First-principles data

calcium magnesium fluoride (CaMgF4) in Cmmm, No. 65, Li-for-Mg substitution, 1 in every 4 substituted by PBE → theoretical maximum bandgap in the neighbourhood of the Fermi energy 6.801 eV, theoretical energy gap between occupied and unoccupied states 0.000 eV
lead tin iodide (Pb2SnI6) in P-3m1, No. 164 by PBE+D3(BJ) → theoretical maximum bandgap in the neighbourhood of the Fermi energy 1.946 eV, theoretical energy gap between occupied and unoccupied states 1.946 eV
GeSn3O8 in Immm, No. 71, N-for-O substitution (site 3 of 3), 1 in every 16 substituted by PBEsol → theoretical maximum bandgap in the neighbourhood of the Fermi energy 0.677 eV, theoretical energy gap between occupied and unoccupied states 0.677 eV
molybdenum sulfide selenide (MoSeS) in P-3m1, No. 164, As-for-Se substitution (site 2 of 2), 1 in every 12 substituted by r²SCAN+D3(BJ) → theoretical maximum bandgap in the neighbourhood of the Fermi energy 0.309 eV, theoretical energy gap between occupied and unoccupied states 0.000 eV; vs observed: MoSeS (Janus 1H monolayer, P3m1): optical gap 1.75 eV (monolayer, 77 K, photoluminescence)
cadmium zinc tungsten oxide (CdZnW2O8) in P2, No. 3, F-for-O substitution (site 2 of 4), 12.5% F doping by TPSS → theoretical maximum bandgap in the neighbourhood of the Fermi energy 2.769 eV, theoretical energy gap between occupied and unoccupied states 0.049 eV
WMoSe3Te in P3m1 by HSE06 → theoretical maximum bandgap in the neighbourhood of the Fermi energy 1.125 eV, theoretical energy gap between occupied and unoccupied states 1.125 eV
Si3Ge3N8 in Pm, No. 6 by HSE06+D3(BJ) → theoretical maximum bandgap in the neighbourhood of the Fermi energy 4.880 eV, theoretical energy gap between occupied and unoccupied states 4.880 eV
HfZrS2Se2 in Pm, Br substituting for Se (next to 2 Hf and 1 Zr), 1 in 8 by PBE+D3(BJ) → theoretical maximum bandgap in the neighbourhood of the Fermi energy 0.604 eV, theoretical energy gap between occupied and unoccupied states 0.000 eV
potassium tantalum niobium oxide (K2TaNbO6) in P4/mmm, No. 123, neutral vacant O site (next to 2 Nb), 40-atom simulation cell by PBE → theoretical maximum bandgap in the neighbourhood of the Fermi energy 2.017 eV, theoretical energy gap between occupied and unoccupied states 0.000 eV; vs observed: undoped KTa0.5Nb0.5O3 (alloy): band gap 3.6 eV
ZrLi2TeO6 in R3, No. 146 by HSE06 → theoretical maximum bandgap in the neighbourhood of the Fermi energy 4.764 eV, theoretical energy gap between occupied and unoccupied states 4.764 eV; vs observed: band gap 4.08 eV
SnGeS3Se in P3m1, No. 156, neutral vacant S site (site 1 of 3), 24-atom simulation cell by r²SCAN0 → theoretical maximum bandgap in the neighbourhood of the Fermi energy 1.417 eV, theoretical energy gap between occupied and unoccupied states 1.417 eV
calcium indium arsenide (Ca3In2As4) in Pnnm, No. 58 by optB88-vdW → theoretical maximum bandgap in the neighbourhood of the Fermi energy 0.255 eV, theoretical energy gap between occupied and unoccupied states 0.255 eV
TeSe5 in P1 by PBE+D3(BJ) (remark: doubtful: the k-points may have missed a band edge, or a crossing of bands) → theoretical maximum bandgap in the neighbourhood of the Fermi energy 0.794 eV, theoretical energy gap between occupied and unoccupied states 0.794 eV
ZnSnO3 in R32, neutral Zn vacancy, 40-atom cell by HSE06 → theoretical maximum bandgap in the neighbourhood of the Fermi energy 1.868 eV, theoretical energy gap between occupied and unoccupied states 0.558 eV, total magnetic moment per cell 2 μB, largest atomic spin magnetic moment 0.300 μB; vs observed: ZnSnO3 (phase not stated): band gap 3.5 eV (1e+20 carriers per cm³)
Ge5SiN8 in I-4, No. 82, neutral H interstitial defect, 28-atom simulation cell by LDA → theoretical maximum bandgap in the neighbourhood of the Fermi energy 2.392 eV, theoretical energy gap between occupied and unoccupied states 0.000 eV
KYS2 in R-3m, As substituting for S, 12.5% As by PBE0 → theoretical maximum bandgap in the neighbourhood of the Fermi energy 1.942 eV, theoretical energy gap between occupied and unoccupied states 0.000 eV, total magnetic moment per cell 1 μB, largest atomic spin magnetic moment 0.340 μB; vs observed: KYS2 (R-3m): band gap 4.01 eV (doped, band edge in photoluminescence excitation)